SCAN gives willemite-II Si$_3$N$_4$ [I-43d] (remark: doubtful: it includes the strain energy of another functional's geometry) an energy of formation of -1.1 eV per atom. Measurements on Si3N4 (P63) find a formation enthalpy of -828 kJ/mol (powder, 298.15 K, fluorine combustion calorimetry).
rigid-ion Morse (force field) gives SrSnO3 [P4/mbm] (-0.75% biaxial strain in the (001) plane) an energy relative to the unstrained cell of 1.254 meV/atom and a mean in-plane stress, positive in tension of -2.091 GPa.